How well do first-principles methods describe Ba2NiTeO6 (R-3m)?

Curie-Weiss temperature. Calculations give -75 K with r2SCAN+U. Experiment gives -128 K (along c, from the magnetic susceptibility, on a single crystal).

Lattice constant a. Calculations give 5.863 Å with PBE+U. Experiment gives 5.787 Å (trigonal R-3m perovskite-like, ceramic, temperature-dependent powder XRD) and 5.797 Å (diffraction).